Within r2SCAN+D3(BJ), bayerite H₃AlO₃ is found to have a calculated smallest direct gap of 6.366 eV.
Within HSE06, SnSi₂O₆ [#21] is found to have a calculated smallest direct gap of 5.115 eV.
2H-SiC (-1.5% uniaxial deformation along [112̄0]) was studied in GFN1-xTB (tight binding), where its calculated smallest direct gap equals 4.126 eV. In experiments on unstrained SiC (cubic, F-43m), the smallest direct gap is 6.0 eV (300 K).
PF₄I [#129] was studied in LAK, where its calculated smallest direct gap equals 2.622 eV.
Within LDA, LiBaBi [#187] is found to have a calculated smallest direct gap of 0.318 eV.
Ge15Si [Pm] (-1.5% uniaxial strain along [010]) was studied in RPBE (remark: doubtful: the gap is so narrow that the bands may be crossed or inverted), where its calculated smallest direct gap equals 0.070 eV.
Within PBEsol, rock-salt MgS (+2.25% biaxial strain parallel to (111), zero out-of-plane strain) is found to have a calculated smallest direct gap of 3.225 eV.
Within HSE06@PBE, LiGaS₂ [#4] is found to have a calculated smallest direct gap of 3.526 eV. In the lab, LiGaS2 (Pna21) shows a band gap of 3.93 eV (300 K, optical absorption).
Hf₂SnGeO₈ [#71] (-2.4% isotropic strain within the (001) plane) was studied in HSE06, where its calculated smallest direct gap equals 3.886 eV.
PbSnO2 [Cmc21] (at 3 GPa) was studied in rVV10, where its calculated smallest direct gap equals 1.478 eV.
KClF4 [I4/mcm] was studied in HSE06@PBE, where its calculated smallest direct gap equals 5.518 eV.
Within HSE06@PBE, a 2D slab of In₂Ga₂SSe₃ (under an in-plane biaxial strain of +1.5%) is found to have a calculated smallest direct gap of 2.384 eV.
Within r2SCAN, ZrSi₂O₆ [#21] (1.5 GPa) is found to have a calculated smallest direct gap of 5.863 eV.
Mo₂SSe₂Te [#156] was studied in GW (G₀W₀@LDA) (remark: doubtful), where its calculated smallest direct gap equals 1.758 eV.
Within HSE06@PBE, LiCaGaP₂ [#119] is found to have a calculated smallest direct gap of 1.605 eV.
SnCO4 [C2] (at 7.5 GPa) was studied in HSE06, where its calculated smallest direct gap equals 3.031 eV.